* trigonal As2Cu2Hf (P-3m1): HSE06 wavenumber of the lowest-lying optical phonon at the Brillouin zone centre (negative if imaginary) 90.23 cm⁻¹
* KNa2Ag3SbP (R3m): PBEsol bulk modulus 31 GPa
* Cd2Mg2S3Se (Pmm2): WC (remark: doubtful) hole conductivity effective mass (directional harmonic mean) 0.452 m_e
* cubic ordered Mg0.25Zn0.75S (P-43m): WC formation enthalpy -0.92 eV per atom
* Ta2WNbP4 (P-6m2): r²SCAN electrical resistivity at 300 K 24.9 μΩ-cm
* tetragonal CuOSeY (P4/nmm): PBEsol electron effective mass 0.23 m_e
* rhombohedral IO3Rb (R3m): PET-OMat-S (machine-learned potential) mean atomic volume 19.8 Å^3/atom [experiment: IO3Rb (Pm-3m): volume 18.47 Å³/atom (diffraction)]
* orthorhombic BaGa2SSeTe2 (Ama2): PBEsol hole conductivity effective mass (directional harmonic mean) 0.575 m_e, shear modulus (VRH average) 15.65 GPa, Hill-averaged Young's modulus 39.56 GPa, highest zone-center phonon frequency of the computed cell 329.7 cm⁻¹, mixing energy relative to BaGa2Se2Te2 and BaGa2S2Te2 in the Cccm structure 1.031 meV atom⁻¹, Voigt-Reuss-Hill Poisson ratio ν_VRH 0.264
* BaAu2B2 (I4/mmm): r²SCAN formation enthalpy 0.23 eV per atom
* orthorhombic AgLaSe3Sr (Cmcm): r2SCAN+D3(BJ)-ATM electron effective mass 0.94 m_e
* orthorhombic BaBrSe (Immm): B3PW91 computed bandgap 3.05 eV
* KC2N2I (C2/m): AM05 computed bandgap 4.37 eV
* CuAgCdSiS2Te2 (C2): N12 highest zone-center phonon frequency of the computed cell 463.9 cm⁻¹
* Ba4SeTe3 (Cmmm), +1.6% biaxial strain in the (001) plane: r²SCAN E_strained − E_unstrained 4.010 meV atom⁻¹, average in-plane stress (tensile positive) 0.932 GPa
* Ag2SrSnCl6 (R3): r2SCAN+D3(BJ) one-third of the trace of the high-frequency dielectric tensor 3.649, direction-averaged n(0) 1.910, optical birefringence (extraordinary minus ordinary) -0.050
* trigonal Ca2CdP2 (P3m1): PBEsol (remark: doubtful) one-third of the trace of the high-frequency dielectric tensor 9.992, average lattice thermal conductivity at 300 K 2.307 W/m·K, c-axis phonon thermal conductivity κph at T = 300 K 2.213 W/m·K, average lattice thermal conductivity of the isotopically pure crystal at 300 K 2.326 W/m·K, direction-averaged n(0) 3.161